{"compound": "Hf8Ir4As3P", "space_group": "Cm", "method": "DFT-PBEsol", "density of states within about 0.4 eV of the Fermi level [states/eV per atom]": 0.604}
{"compound": "HfV3In2C2", "space_group": "P3m1", "method": "DFT-r2SCAN", "energy of formation [eV per atom]": -0.52}
{"compound": "C2H4O2SSe", "space_group": "Pc", "system": "at 3 GPa", "method": "PET-OMat-S+D3(BJ) (machine-learned potential)", "remark": "without LO-TO splitting", "top optical phonon [cm⁻¹]": 3158}
{"compound": "HfFeAuSi2", "space_group": "I-4m2", "method": "DFT-HSE06", "energy of formation [eV per atom]": -0.09}
{"compound": "Sb2GaP3", "space_group": "Immm", "method": "PET-OMat-S (machine-learned potential)", "remark": "without LO-TO splitting", "top optical phonon [cm⁻¹]": 247}
{"compound": "TaHf5O12", "space_group": "C2/m", "method": "BEEF-vdW", "remark": "doubtful: it includes the strain energy of another functional's geometry", "energy of formation [eV per atom]": -3.37}
{"compound": "TiNi5Cu2", "space_group": "I4/mmm", "system": "-1.6% biaxial strain in the (001) plane", "method": "MACE-MPA-0 (machine-learned potential)", "energy relative to the unstrained cell [meV/atom]": 3.680, "mean in-plane stress, positive in tension [GPa]": -3.337}
{"compound": "Ta2W4Mo", "space_group": "R-3m", "system": "-2.4% uniaxial strain along [0001]", "method": "DFT-PBEsol", "volume [Å³ per atom]": 16.0}
{"compound": "RuNi5", "space_group": "Amm2", "system": "+1.2% biaxial strain in the (010) plane", "method": "DFT-PBEsol", "lattice constant a [Å]": 4.108, "lattice constant b [Å]": 2.476, "lattice constant c [Å]": 13.14, "density [g/cm³]": 9.805, "mean distance to the nearest neighbour [Å]": 2.473, "shortest distance from Ni to its first shell of neighbours [Å]": 2.466}
{"compound": "GaNbO4", "space_group": "C2/m", "system": "-0.75% uniaxial strain along [100]", "method": "DFT-HSE06", "calculated smallest direct gap [eV]": 5.548, "energy relative to the unstrained cell [meV/atom]": 0.412, "uniaxial stress, positive in tension [GPa]": -1.332}
{"compound": "Cs2BaCd2Se4", "space_group": "C2/m", "method": "PET-OMat-S (machine-learned potential)", "bulk modulus [GPa]": 17}
{"compound": "Sc4AsS4", "space_group": "C2/m", "method": "PET-OMAD-S (machine-learned potential)", "lowest optical phonon at the zone centre (negative if imaginary) [cm⁻¹]": 122.0}
{"compound": "YTaO4", "space_group": "P21", "method": "SevenNet-0+D3(BJ) (machine-learned potential)", "bulk modulus [GPa]": 159}
{"compound": "ordered Cd0.8Mg0.2Se", "space_group": "I-4", "method": "DFT-r2SCAN", "mean electron mass [electron masses]": 0.13}
{"compound": "CsCl-type IrGa", "space_group": "Pm-3m", "experimental value": "volume 13.55 Å³/atom (diffraction)", "method": "DFT-r2SCAN", "volume [Å³ per atom]": 13.9}
{"compound": "FePd5", "space_group": "Cmmm", "method": "r2SCAN+rVV10", "net moment [μB per atom]": 0.86}
{"compound": "sphalerite-type CdSe", "system": "+2.4% biaxial strain in the (110) plane", "experimental value": "unstrained CdSe (sphalerite, F-43m): band gap 1.7 eV (300 K, direct)", "method": "DFT-HSE06", "calculated band gap [eV]": 1.28}
{"compound": "Mo3Co4Sn2", "space_group": "P-3m1", "method": "DFT-HSE06", "net moment [μB per atom]": 0.85}
{"compound": "C16H10HgN4O2", "space_group": "P-1", "system": "at 4 GPa", "method": "DFT (LDA)", "calculated smallest direct gap [eV]": 1.420}
{"compound": "IrNi3Co6Al2", "space_group": "P3m1", "system": "on the lattice of IrNi3Ag6Al2", "method": "AM05", "net moment [μB per atom]": 1.02}
{"compound": "TaPt3Se8", "space_group": "C2/m", "system": "+0.8% uniaxial strain along [001]", "method": "r2SCAN+D3(BJ)", "density of states within about 0.4 eV of the Fermi level [states/eV per atom]": 0.267, "energy relative to the unstrained cell [meV/atom]": 0.485, "uniaxial stress, positive in tension [GPa]": 0.814}
{"compound": "CuGa2AsS2", "space_group": "I-4m2", "method": "DFT-PBEsol", "volume [Å³ per atom]": 19.7}
{"compound": "MnFeSe2", "space_group": "P-4m2", "system": "+1.5% uniaxial strain along [001]", "method": "DFT (LDA)", "net moment [μB per atom]": 0.80}
{"compound": "Sc5Ni4Ga", "space_group": "P4/mmm", "method": "PET-OMat-S (machine-learned potential)", "bulk modulus [GPa]": 99}
{"compound": "In2AlAs2Sb", "space_group": "P-3m1", "method": "DFT-HSE06", "energy of formation [eV per atom]": -0.10}
{"compound": "BaHTeI", "space_group": "P63mc", "method": "DFT-PBEsol", "static permittivity": 8.7}
{"compound": "ordered Ge0.5Si3.5C", "space_group": "Imm2", "method": "DFT-HSE06", "energy of formation [eV per atom]": 0.20}
{"compound": "SnHfBr6", "space_group": "C2/m", "method": "r2SCAN+D3(BJ)", "energy of formation [eV per atom]": -1.49}
{"compound": "epsilon-Fe", "method": "DFT (LDA)", "density of states within about 0.2 eV of the Fermi level [states/eV per atom]": 1.137, "mean Fermi velocity [10⁵ m/s]": 3.804}
{"compound": "ordered In0.5Al0.5Ni", "space_group": "P4/mmm", "method": "TM", "density of states within about 0.2 eV of the Fermi level [states/eV per atom]": 0.462, "mean Fermi velocity [10⁵ m/s]": 6.205}
{"compound": "TaSTe", "space_group": "F-43m", "method": "vdW-DF-cx", "density of states within about 0.4 eV of the Fermi level [states/eV per atom]": 0.700}
{"compound": "La2Fe2CoPtB4", "space_group": "C222", "system": "-0.75% uniaxial strain along [001]", "method": "DFT-r2SCAN", "calculated band gap [eV]": 0.00}